Q: What does r²SCAN+rVV10 give for BiSc2O2 [I4/mmm]?
A: The shear modulus μ is 38 GPa and the Young's modulus is 101 GPa.

Q: What does a hybrid's calculation of manganese's light (HSE06 ΔSCF on r²SCAN+U's structure, scaled to measurement) give for dolomite-type MgSn(BO₃)₂?
A: The emission energy E_em of Mn²⁺ is 1.958 eV.

Task: estimate the HSE06, as a correction to r²SCAN result for the BiVO₄(010) surface [Pbcn] (against: water).
Answer: ionization energy (HSE06) 8.18 eV and electron affinity χ calculated with HSE06 4.45 eV

Q: What does DFT (r2SCAN) give for MoPd₁₂ [Im3̄]?
A: The net spin moment is 0.0 μB/atom.

Task: estimate the DFT (r2SCAN) result for the HfNi₄Pd(110) surface [F4̄3m].
Answer: E_surf 2.4 J/m^2

Q: What does G0W0 from r²SCAN (with r²SCAN's spin-orbit coupling added) give for K₂AgTaS₄ [Fddd]?
A: The theoretical min. direct gap (G0W0, incl. SOC) is 4.08 eV and the theoretical ΔE_g (direct minus fundamental, SOC-corrected G0W0) is 0.00 eV.

Q: What does DFT (r2SCAN) give for Sc₁₅C₁₉ [P4/mnc]?
A: The theoretical electronic band gap is 0.0 eV.

Q: What does r²SCAN+rVV10 give for NaNb₂TeSe₃ [P3m1]?
A: The ρ_calc is 5.88 g/cm3, the energy relative to the most stable decomposition products is 57 meV/atom, the atomisation energy per atom is 4.60 eV atom⁻¹ and the electronic density of states at the Fermi level N(E_F) is 0.48 per eV per atom.

Task: estimate the RPBE result for the TaAs(110) surface [I4₁md].
Answer: energy of adsorption of CO (GGA-RPBE) -1.462 eV

Q: What does r²SCAN+rVV10 give for BiMg₂FeO₆ [R3]?
A: The shear modulus μ is 84 GPa and the Young's modulus is 215 GPa.

Q: What does DFT (r2SCAN) give for Fe₃Rh₂Ga₃ [R3m]?
A: The ρ_calc is 9.24 g/cm3, the energy relative to the most stable decomposition products is 127 meV/atom, the atomisation energy per atom is 4.47 eV atom⁻¹ and the electronic density of states at the Fermi level N(E_F) is 0.61 per eV per atom.

Q: What does G0W0 from r²SCAN (with r²SCAN's spin-orbit coupling added) give for Ca₂In₂S₅ [P3̄m1]?
A: The theoretical min. direct gap (G0W0, incl. SOC) is 2.19 eV and the theoretical ΔE_g (direct minus fundamental, SOC-corrected G0W0) is 0.00 eV.

Q: What does the study of doping limits (r²SCAN, against HSE06's band edges) give for Ga₄SnSb₂Se [I4̄]?
A: The E_F − E_V at the p-type doping limit is 0.23 eV and the n-type doping limit below the conduction band minimum is 0.307 eV.

Q: What does r²SCAN+rVV10 give for Ca2Bi10O17 [P1]?
A: The theoretical electronic band gap is 2.8 eV.

Task: estimate the DFT (r2SCAN) result for Bi₃CuGe₆O₁₈ [P1].
Answer: ρ_calc 5.65 g/cm3 and atomisation energy per atom 4.55 eV atom⁻¹

Task: estimate the the study of a defect in HSE06 (with r²SCAN's lattice and size correction) result for the H interstitial in In₆WO₁₂ [R3̄].
Answer: HSE06 ionization energy of the deepest defect level, measured from the nearer band edge 0.06 eV, E_C − E_D of interstitial hydrogen (HSE06) 0.06 eV and formation energy of interstitial H⁺ at the valence band maximum (HSE06, relative to H₂ gas) -2.37 eV